Calculated properties

crystal  space group  case  theory  remark  result  lab value
TeSe2  C2  neutral Se monovacancy (V_Se), 24-atom cell  HLE17  -  computed widest band gap in the vicinity of the Fermi level 0.698 eV; computed electronic gap between occupied and empty levels 0.698 eV  -
ZrPd3  I4/mmm  -  SOGGA  -  heat of formation -0.79 eV atom⁻¹  ZrPd3 (P63/mmc): formation enthalpy = -338 kJ/mol
MnHf3Sc3Se2  P-62m  -  PBEsol+DMFT  -  largest paramagnetic-state d-shell local moment at long times 0.472 μ_B; max. instantaneous d moment 1.953 μ_B; m*/m_band 1.131  -
VMo3Se7Te  P3m1  Sb substitutional on Se (Sb_Se) (site 4 of 7), 1 in 21  TM  -  density of states N(E) averaged over approximately EF ± 0.4 eV 0.295 states/eV per atom; spin polarisation near the Fermi level 0.68 %; net spin magnetization integrated over the cell 3.049 μ_B; largest local spin magnetic moment μ_spin 0.914 μ_B  -
CuTa4Te4Se4  I-4m2  neutral B in an interstitial position (B_i), 26-atom cell, from the pure elements  optB88-vdW  doubtful: it includes the strain energy of another functional's geometry  formation enthalpy 1.67 eV  -
Al4PAs3(11-20) surface  P3m1  7.9 Å film  HSE06  -  computed bandgap 2.45 eV  -
AlB2-type TaB2  P6/mmm  P substituting for B, 1 in 16  AM05  -  density of states N(E) averaged over approximately EF ± 0.4 eV 0.346 states/eV per atom  -
orthorhombic lanthanum gallate  Pnma  -  PBEsol  -  volume per atom 11.8 Å³ per atom  volume = 11.74 Å³/atom (diffraction)
In5AlP3As3  P1  N substituting for P (site 3 of 3), 1 in 6  HSE06  doubtful: it includes the strain energy of another functional's geometry  energy of substitution 1.18 eV  -
FeMnNi2  C2  -  HSEsol  -  computed bandgap 0.00 eV  -
SnNi2Pu2(100) surface  P4/mbm  7.0 Å film  PBEsol  not the ground state  work function Φ 3.03 eV  -
mercury telluride  Cm  -  SOGGA11-X  -  computed bandgap 1.35 eV  HgTe (F-43m): band gap = 0 eV (a semimetal, at an unstated temperature)
Al5As4Bi  I-4  -  PBEsol0  -  computed bandgap 2.54 eV  -
Ni2La2GeSi  P4mm  As substitutional on Si (As_Si), 1 in 4  r²SCAN  -  energy of substitution -0.85 eV  -
Ga9La3Mg2  C2/m  -  optPBE-vdW  -  density of states N(E) averaged over approximately EF ± 0.4 eV 0.387 states/eV per atom  -
ZnHg2CdS4  I-42m  -  r²SCAN  -  unit cell dimension a 5.785 Å; c-axis lattice parameter 11.51 Å  -
SnSr6GeO2  Imm2  -  MACE-MPA-0 (machine-learned potential)  -  transverse acoustic velocity vT in polycrystalline form 2.614 km/s; θD^el 288.5 K  -
Ga8Se5S3  P3m1  Si substitutional on Ga (Si_Ga) (site 3 of 8), 12.5% Si  r²SCAN  doubtful  net spin magnetization integrated over the cell 0.469 μ_B; largest local spin magnetic moment μ_spin 0.053 μ_B  -
SrAu6Si  R-3m  (10-10) surface, 9.7 Å film  MACE-MPA-0 (machine-learned potential)  -  surface energy γ 0.46 J/m^2  -
Rb2ZrCl4Br2  C2/m  Y substituting for Zr, 1 in 4  r²SCAN  -  largest local spin magnetic moment μ_spin 0.137 μ_B  -
Al2In4N5As  Cm  -  r2SCAN+rVV10  doubtful: it includes the strain energy of another functional's geometry  ΔH_mix relative to In6N5As (P31m) and Al6N5As (P31m) 31.97 meV per atom  -
CaCu2GeS4  I-42m  (100) surface, 5.8 Å film  HSE06  -  surface energy γ 0.62 J/m^2  -
SnGaNi  F-43m  -  r²SCAN  -  density of states N(E) averaged over approximately EF ± 0.4 eV 0.330 states/eV per atom  -
ZrAg3KSe4  P-43m  Br substitutional on Se (Br_Se), 1 in 16  PBEsol  doubtful  energy of substitution 0.88 eV  -